1. PtS (P42/m), -3% uniaxial strain along [110]: r2SCAN computed band gap 0.37 eV [lab value: unstrained PtS (P42/mmc): optical gap = 1.4 eV (at an unstated temperature, by diffuse reflectance)]
2. Mg2RuGa3 (R-3m), under biaxial strain of -3% in the (0001) plane, other dimensions fixed: MS-PBEl computed band gap 0.00 eV
3. Na2ThSb2 (P-3m1): r²SCAN+D3(BJ)-ATM+SOC computed band gap 1.00 eV
4. Cs3KAuI2Cl (Pm), on the lattice of Cs3RbAuI2Cl: DD-r²SCANH computed band gap 5.31 eV